Simulation summary

r2SCAN+rVV10 gives PbHg₁₀TcSe₄S₈ (P1) a volume per atom of 26.6 Å^3/atom.
r²SCAN gives Ti₂HgN (P3̄m1) a net magnetization of 0.00 μB per atom.
HSE06 with spin-orbit coupling predicts that B₁₄As₃P₁₁ (R3m) has a difference between the direct and fundamental band gaps (HSE06+SOC) of 2.08 eV and a decrease in the HSE06 bandgap on including SOC of 0.07 eV.
r²SCAN gives TiV₂N₃ (C2/m) a modulus of elasticity in shear of 185 GPa and an elastic modulus of 452 GPa.
r²SCAN gives the (101̄1) MgTi₆Ru₇ surface (R3̄) a surface energy γ of 2.77 J/m^2.
r2SCAN+rVV10 gives HfNi₈InGa₆ (Pm3̄m) a theoretical density of 9.62 g cm⁻³, a signed distance to the hull of all other phases (positive above) of 97 meV atom⁻¹, a cohesion energy of 4.52 eV/atom and a D(EF) of 0.42 per eV per atom.
r²SCAN gives LuRhO₃ (R3c) a signed distance to the hull of all other phases (positive above) of 65 meV atom⁻¹.
RPBE predicts that the (101̄0) TlMo₃Se₃ surface (P6₃/m) (remark: relaxed again to a volume 11% larger than its try's) has a hydrogen adsorption energy calculated with the RPBE functional of 0.68 eV, an energy of adsorption of OH (GGA-RPBE) of -0.02 eV and a RPBE-calculated ΔE_ads(H) − ΔE_ads(OH) of 0.70 eV.
r²SCAN gives Co3SeS5 (P21) a maximum magnetic moment on an individual atom of 1.15 μ_B and an energy change from FM to the most stable non-FM ordering of 34 meV per magnetic atom.
r2SCAN+rVV10 predicts that LiSc₂Zr₃Ni₄CuPb₂Sn₃ (I4̄m2) has a theoretical density of 8.08 g cm⁻³ and a cohesion energy of 4.90 eV/atom.
r²SCAN predicts that Hf₇OsO₁₆ (P1) has a modulus of elasticity in shear of 119 GPa and an elastic modulus of 306 GPa.
HSE06 predicts that Sr3As2S6 (C2/c) has a theoretical min. direct gap of 1.89 eV.
r²SCAN gives Ba6CaNi2W3O18 (P-3m1) a maximum magnetic moment on an individual atom of 1.62 μ_B, a magnetization of 0.00 T and an energy change from FM to the most stable non-FM ordering of -11 meV per magnetic atom.
r2SCANh gives AgCuAl2S4 (I-42m) a heat of formation of -0.95 eV/atom.
r2SCAN+rVV10 gives Na7O3(OH) (R3m) a volume per atom of 13.7 Å^3/atom.
r2SCAN+rVV10 predicts that Gd₃NTe₃ (Cmce) has a modulus of elasticity in shear of 20 GPa and an elastic modulus of 55 GPa.
r²SCAN gives the (110) LaIr₂B₂ surface (Fddd) a work function Φ of 3.79 eV.
r2SCAN+rVV10 predicts that Hf₃Te₂ (I4/mmm) has an exfoliation energy normalised by in-plane area of 28.4 meV/Å^2 and an exfoliation energy without dispersion correction of 7.4 meV/Å^2.
r²SCAN gives HfV₃C (Pnma) a heat of formation of -0.34 eV/atom.
HSE06 predicts that ordered Hg₀.₅Zn₀.₅GeP₂ (I4̄) has a theoretical min. direct gap of 1.77 eV.
r2SCAN+rVV10 gives SrSeO₃ (strontium selenite) (Pnma) a volume per atom of 15.2 Å^3/atom. Measurements on SrSeO3 (P21/m) find a volume of 15.29 Å³/atom (295 K, diffraction).
r²SCAN gives RhTc2O6 (P42/mnm) (no spin) a heat of formation of -1.40 eV/atom.
r²SCAN predicts that Ba3Be2ZnSi3 (P-62m) has a net magnetization of 0.00 μB per atom.
optB88-vdW gives ZrGeSi₂Te₆ (R3) a theoretical density of 5.24 g cm⁻³ and a signed distance to the hull of all other phases (positive above) of 6 meV atom⁻¹.
HSE06 gives La₂Cd₂PdO₇ (C2) a theoretical E_gap of 2.82 eV.
r²SCAN gives interstitial He in Hf4Zr2SiN8 (I4/mmm) a He binding energy (one added atom) of -0.57 eV, an excess volume of the cell with one added He atom over the pristine cell of 1.0 Å3 and a change in total magnetization of the cell upon insertion of one He atom of 0.00 μ_B.
the RPA on formation and cohesion (on r2SCAN's orbitals) gives TiN (titanium(III) nitride) (remark: from hcp Ti) a RPA-calculated E_form of -1.76 eV/atom. As measured, it has a formation enthalpy of -336.6 kJ/mol, or -1.744 eV/atom (NaCl type).
r²SCAN gives trirutile magnesium antimonate a theoretical density of 5.98 g cm⁻³ and a cohesion energy of 4.57 eV/atom. Experiment gives MgSb2O6 (P42/mnm) a density of 5.7 g/cm³ (bystromite).
r2SCAN, from the Fermi surface predicts that VFe3Co4 (R-3m) has a mean plasma frequency of 3.41 eV.
r²SCAN predicts that the (110) Li₃LaAs₂ surface (Pmn2₁) has a surface energy γ of 0.63 J/m^2.
r²SCAN gives Hf2NbN3 (Cmcm) a volume per atom of 11.3 Å^3/atom.
a fit to the RPA's screening (on r2SCAN's bands) predicts that HgZn2Si3As6 (I212121) has a range-separation parameter μ of 1.20 Å⁻¹.